DFT results

At the HSE level, Al3GaN4 (space group R3m) (at 8 GPa) shows a theoretical min. direct gap of 4.763 eV. As measured, Al3GaN4 (alloy, P63mc) has a band gap of 5.2 eV (film, doped, 295 K, photoluminescence).
According to LDA, Pb4O2SBr2 (space group C2/m) has a theoretical min. direct gap of 1.625 eV.
At the HSE12s+SOC level, Ga3BP3As (space group Amm2) (on the lattice of Ga3BP3Sb) shows a theoretical min. direct gap of 1.504 eV.
According to DSH+SOC, Li2KCs3P2 (space group Pm) has a theoretical min. direct gap of 2.107 eV.
At the HSE level, Cd2Be2STe3 (space group P-4m2) (on the lattice of Be2Zn2STe3) shows a theoretical min. direct gap of 1.807 eV.
According to rev-vdW-DF2, Mg5SSeTe3 (space group R3m) has a theoretical min. direct gap of 1.651 eV.
According to r²SCAN, TiTlLiF6 (space group P312) has a theoretical min. direct gap of 3.878 eV.
According to r²SCAN, ZnBeTe2 (space group Pmc21) has a theoretical min. direct gap of 2.333 eV.